1. cubic Fe3Ru in Pm-3m, #221: r²SCAN (remark: doubtful) mean density of states in a window of roughly ±0.4 eV centred on E_F 1.433 states/eV per atom
2. hexagonal AsPd2: r²SCAN E_form -0.37 eV atom⁻¹
3. α-N4Si3 in P31c, #159, carbon incorporated on the nitrogen sublattice (site 2 of 4), on 1 of 16 sublattice sites: GGA-PBE (remark: doubtful) cell spin magnetic moment 0.500 μ_B, max. atomic spin moment m_s 0.117 μ_B
4. α-Ge, neutral vacancy, pure-element reservoirs, 32-atom supercell: AM05 (remark: doubtful) energy of formation 2.72 eV [observed: Ge (Fd-3m): vacancy formation energy 192.9 kJ/mol]
5. trigonal AsO6PbSb in P-31c, #163: SevenNet-l3i5 (machine-learned potential) (remark: doubtful: the cell and its end members may not have kept one structure) mixing enthalpy with respect to P-31m PbAs2O6 and P-31m PbSb2O6 11.73 meV per atom
6. Ni5CuAl6 in Cmmm: GGA-PBEsol mean density of states in a window of roughly ±0.4 eV centred on E_F 0.345 states/eV per atom
7. orthorhombic MnO3Se in Pnma, #62: MS2 (remark: not the ground state) max. atomic spin moment m_s 4.541 μ_B [observed: ordered moment 4.64 μB (for Mn, 2.6 K, neutron powder diffraction)]
8. Ag in Fm-3m, (111) surface, 16.8 Å film: SCC-DFTB (tight binding) surface energy γ 1.08 J m⁻² [observed: Ag (Fm-3m): mean surface energy 1.14 J/m² (crystal-vapour)]
9. orthorhombic Si2TiZr in Pmc21, #26, niobium incorporated on the zirconium sublattice (site 2 of 2), doped with 12.5% niobium: rSCAN mean density of states in a window of roughly ±0.4 eV centred on E_F 0.355 states/eV per atom
10. tetragonal AlInN2 in I-42d, #122, (110) facet, 6.6-Å-thick slab: rev-vdW-DF2 (remark: doubtful: it includes the strain energy of another functional's geometry) surface energy γ 1.99 J m⁻²
11. zinc-blende AlP in F-43m: GGA-PBEsol a-axis length 5.470 Å, mass per unit volume 2.351 g/cm^3, avg. NN distance r_NN 2.369 Å, shortest interatomic distance 2.369 Å [observed: a = 5.467 Å, density 2.4 g/cm³ (cubic, 300 K)]
12. rhombohedral AgIn2Li2 in R3m, #160: r²SCAN E_form -0.28 eV atom⁻¹
13. orthorhombic Ag9AuBiIn in Amm2, #38: GGA-PBEsol mean density of states in a window of roughly ±0.4 eV centred on E_F 0.280 states/eV per atom
14. hexagonal Se2Ta in P63/mmc, #194, isolated sheet, N = 3 layers: PBE+D3(BJ) avg. NN distance r_NN 2.596 Å, vertical distance between the top and bottom atoms 16.08 Å, avg. interlayer spacing 6.355 Å
15. WMo2C3 in P-6m2, neutral H interstitial, 24-atom cell: r²SCAN mean density of states in a window of roughly ±0.4 eV centred on E_F 0.152 states/eV per atom
16. orthorhombic AlN2Sc in Pna21, #33, (010) facet, 13.7-Å-thick slab: r²SCAN valence band maximum below the vacuum level 4.76 eV
17. monoclinic Mo2S6W in Cm, #8, isolated sheet, 1-layer-thick film: DFT-LDA valence band maximum below the vacuum level 6.13 eV
18. CuSe2 in Pnnm, (100) surface, 9.9 Å film: PBE+D3(BJ) mean density of states in a window of roughly ±0.2 eV centred on E_F 0.586 states/eV per atom
19. monoclinic AuSe in C2/m, #12, (010) facet, 3.7-Å-thick slab: PET-OMAD-S (machine-learned potential) surface energy γ 0.60 J m⁻²
20. TiNbO4 in Cmmm, (010) surface, 6.8 Å film: GGA-PBE work function Φ 4.18 eV
21. rutile O2Ti, (110) facet, 13.0-Å-thick slab: GGA-PBEsol valence band maximum below the vacuum level 7.41 eV [observed: ionisation energy 8.2 eV ((110) face)]
22. cubic SSe3Sr4 in Pm-3m, #221: r²SCAN volume 30.1 A^3/atom
23. orthorhombic Al2GaN3 in Cmc21, #36: GGA-PBEsol volume 10.8 A^3/atom
24. hexagonal HfZr3 in P-6m2, #187, (11-20) facet, 7.9-Å-thick slab: RPBE computed bandgap energy 0.00 eV